[HSE06] In6Se7 in P21/m: calculated direct gap Eg^dir = 0.31 eV, calculated band gap with SOC = 0.30 eV; vs observed: smallest direct gap 0.81 eV (20 K, microthermoreflectance), band gap 0.77 eV (20 K, microtransmittance)
[r2SCAN] Nd3Pt2 in R-3: atomic volume = 27 A^3/atom